Calculated properties

Calculations on Ba2ZrTiO6 (space group P4mm) (-1.2% biaxial strain in the (001) plane) with PBE (remark: doubtful) yield an electron effective mass of 0.71 m₀.

Calculations on monoclinic CrMo5N6 (space group C2/m) with SevenNet-0 (machine-learned potential) (remark: without LO-TO splitting) yield an ω_max(Γ) of 615 cm-1.

Calculations on cubic RbPbI3 (space group Pm-3m) with PBE yield an electron effective mass of 0.16 m₀.

Calculations on trigonal TaTiS4 (space group P-3m1) with rev-vdW-DF2 yield a ρ of 5.237 g/cm^3, an average nearest-neighbor distance of 2.447 Å, a cell parameter a of 3.367 Å, a unit cell dimension c of 11.53 Å and an average S-site bond length (3 nearest neighbors) of 2.447 Å.

With SevenNet-l3i5 (machine-learned potential), we obtain for CoPdGe2Si2 (space group R-3m) an incompressibility of 103 GPa.

Calculations on tetragonal Cd3Be2S4Te (space group I-4m2) with PBEsol yield a ρ of 4.702 g/cm^3, an average nearest-neighbor distance of 2.343 Å, a cell parameter a of 3.874 Å, a unit cell dimension c of 28.77 Å and an average Be-site bond length (4 nearest neighbors) of 2.194 Å.

Calculations on hexagonal ordered AlSe0.5S0.5 (space group P6_3mc) with PBE+D3(BJ) yield an average volume per atom of 23 Å3/atom.

Calculations on monoclinic PtNbS2Se2 (space group P2/m) (in the VPtS2Se2 lattice) with PBE+D3(BJ) yield a calculated band gap of 0.0 eV.

Calculations on cubic ordered BaHf0.25Zr0.75O3 (space group Im-3m) (under biaxial strain of -1% in the (001) plane) with LDA yield a ρ of 7.028 g/cm^3, an average nearest-neighbor distance of 2.228 Å, a min. O–1NN distance of 2.044 Å, a longest O–neighbour distance in the first coordination sphere of 2.099 Å and a strain perpendicular to the (001) plane of 0.515 %.

Calculations on orthorhombic titanium monosilicide (TiSi) (space group Cmmm) with PBEsol yield a DOS near EF (about ±0.2 eV) of 0.570 states/eV per atom.

With r²SCAN+D3(BJ), we obtain for InGa3AlAs5 (space group Imm2) a calculated minimum direct energy gap of 0.646 eV.

With PBEsol, we obtain for a sheet of VAsBr (remark: doubtful) a WF of 4.1 eV.

With r2SCAN, we obtain for trigonal Al2Ni9Ge (space group P-3m1) (remark: doubtful) an average volume per atom of 11 Å3/atom.

Calculations on hexagonal silicon dioxide (SiO2) (space group P6_222) (under biaxial strain of +2.4% in the (10-10) plane, other dimensions fixed) with PBEsol yield a calculated band gap of 5.2 eV. Experimentally, unstrained SiO2 (amorphous, fused silica) has a band gap of 8.9 eV.

Calculations on orthorhombic perovskite SZO (space group Pnma) (under uniaxial strain of -2% in the [010] direction) with PBEsol yield a total energy per atom referenced to zero strain of 4.303 meV per atom and an applied uniaxial stress (σ > 0 for tension) of -5.042 GPa.

With PET-OMat-S (machine-learned potential), we obtain for Li7Pb2 (space group Cmmm) (+1.5% uniaxial strain along [100]) an average volume per atom of 19 Å3/atom. Experiment gives unstrained Li7Pb2 (P-3m1) a volume of 18.66 Å³/atom (diffraction).

Calculations on tetragonal ordered Nb0.5Ta0.5Si (space group P4/mmm) with r2SCAN yield an average volume per atom of 17 Å3/atom.

Calculations on monoclinic W2InCuO8 (space group C2/c) with PBEsol (remark: doubtful: the result may have an error that comes from the set-up or the analysis) yield an electron effective mass of 1.30 m₀.

With SevenNet-0 (machine-learned potential), we obtain for tetragonal Pb3GeSe4 (space group P4/mmm) an incompressibility of 44 GPa.

Calculations on HfZrN2 (space group P-6m2) (+2.25% biaxial strain in the (10-10) plane) with LDA yield a calculated band gap of 0.0 eV.

Calculations on tetragonal barium hydride iodide (BaHI) (space group P4/nmm) with LDA yield a hole conductivity effective mass (directional harmonic mean) of 0.651 m₀.

Calculations on Rb3Na2Br5 (space group I4/mmm) (+4.5% biaxial strain in the (001) plane, other dimensions held) with PBE yield an average nearest-neighbor distance of 3.216 Å, a min. Rb–1NN distance of 3.299 Å and a longest Rb–neighbour distance in the first coordination sphere of 3.612 Å.

Calculations on Ga2AlN3 (space group P3m1) (-1.6% biaxial strain in the (10-10) plane) with PBEsol yield a unit cell dimension c of 15.12 Å, a ρ of 5.330 g/cm^3, an average nearest-neighbor distance of 1.905 Å, a min. N–1NN distance of 1.877 Å, a longest N–neighbour distance in the first coordination sphere of 1.941 Å and a strain perpendicular to the (10-10) plane of 1.056 %.

With LDA, we obtain for rhombohedral PdPt (space group R-3m) a DOS near EF (about ±0.2 eV) of 2.002 states/eV per atom and a mean Fermi speed of 3.138 10⁵ m/s.